Calculated properties

1. orthorhombic VInO₄, zinc atom occupying a vanadium lattice site, 1 out of 6: hybrid DFT (HSE06) unit-cell parameter a 5.770 angstrom, length of lattice vector b 8.558 angstrom, lattice parameter c 6.667 angstrom, average distance from the impurity site to the 4 nearest atoms 1.892 angstrom, relative change in mean atomic volume 0.709 %
2. Al₅Pd (space group No. 140), zinc atom occupying a palladium lattice site, 1 out of 8: DFT (r2SCAN) unit-cell parameter a 6.338 angstrom, lattice parameter c 10.04 angstrom, average distance from the impurity site to the 10 nearest atoms 2.650 angstrom, relative change in mean atomic volume 0.148 %
3. Ag₈SbP₂ (space group No. 12): DFT (r2SCAN) unit-cell parameter a 7.937 angstrom, length of lattice vector b 11.32 angstrom, lattice parameter c 4.671 angstrom, volumetric mass density 8.354 g/cm3, avg. NN distance rNN 2.585 angstrom, angle between the a and c axes of the conventional cell 97.39 deg
4. InTlF₃ (space group No. 12): DFT (r2SCAN) unit-cell parameter a 15.27 angstrom, length of lattice vector b 4.338 angstrom, lattice parameter c 5.752 angstrom, volumetric mass density 6.752 g/cm3, avg. NN distance rNN 2.228 angstrom, angle between the a and c axes of the conventional cell 103.8 deg
5. Zn₄ScCa (space group No. 216), mercury atom occupying a zinc lattice site, 1 out of 16: DFT (r2SCAN) unit-cell parameter a 7.586 angstrom, average distance from the impurity site to the 6 nearest atoms 2.768 angstrom, relative change in mean atomic volume 1.836 %
6. CuScSrTe₃ (space group No. 11): hybrid DFT (HSE06) unit-cell parameter a 8.807 angstrom, length of lattice vector b 4.257 angstrom, lattice parameter c 9.600 angstrom, volumetric mass density 5.527 g/cm3, avg. NN distance rNN 2.870 angstrom, angle between the a and c axes of the conventional cell 104.8 deg
7. Ni₉PtMn₂ (space group No. 65): DFT (PBEsol) unit-cell parameter a 5.009 angstrom, length of lattice vector b 15.05 angstrom, lattice parameter c 3.536 angstrom
8. LiBr (space group No. 136): DFT (r2SCAN) unit-cell parameter a 7.003 angstrom
9. PtCoIr (space group No. 107), manganese atom occupying an iridium lattice site, 1 out of 18: DFT (r2SCAN) unit-cell parameter a 2.703 angstrom, lattice parameter c 11.16 angstrom, average distance from the impurity site to the 12 nearest atoms 2.697 angstrom, relative change in mean atomic volume 0.097 %
10. Zr3CrSe6 (space group R-3), Hf substituting for Zr (site 2 of 2), 1 in 9: DFT (r2SCAN) unit-cell parameter a 6.495 angstrom, lattice parameter c 19.14 angstrom, average distance from the impurity site to the 6 nearest atoms 2.689 angstrom, relative change in mean atomic volume -0.058 %
11. CuHf₂As₄ (space group No. 115), silver atom occupying a copper lattice site, 1 out of 4: DFT (r2SCAN) unit-cell parameter a 3.732 angstrom, lattice parameter c 9.355 angstrom, average distance from the impurity site to the 4 nearest atoms 2.540 angstrom, relative change in mean atomic volume 2.075 %
12. Cu3AsS4 (space group P-43m), B substituting for As, 1 in 4: DFT (r2SCAN) unit-cell parameter a 5.192 angstrom, average distance from the impurity site to the 4 nearest atoms 1.969 angstrom, relative change in mean atomic volume -3.792 %
13. A15 AlMo₃ (space group No. 223), titanium atom occupying a molybdenum lattice site, 1 out of 24: DFT (r2SCAN) unit-cell parameter a 4.948 angstrom, average distance from the impurity site to the 14 nearest atoms 2.876 angstrom, relative change in mean atomic volume 0.157 %
14. Co3Si (space group P63/mmc): DFT (r2SCAN) unit-cell parameter a 4.892 angstrom, lattice parameter c 3.909 angstrom; vs experiment: a = 4.98, c = 4.07 Å (powder)
15. Ga₃RhSr (space group No. 107): DFT (r2SCAN) unit-cell parameter a 4.366 angstrom, lattice parameter c 10.59 angstrom
16. Ga₆P₂As₃Sb (space group No. 25), indium atom occupying a gallium lattice site (site 1 of 4), 1 out of 12: DFT (r2SCAN) unit-cell parameter a 4.038 angstrom, length of lattice vector b 12.14 angstrom, lattice parameter c 5.684 angstrom, average distance from the impurity site to the 4 nearest atoms 2.617 angstrom, relative change in mean atomic volume 1.960 %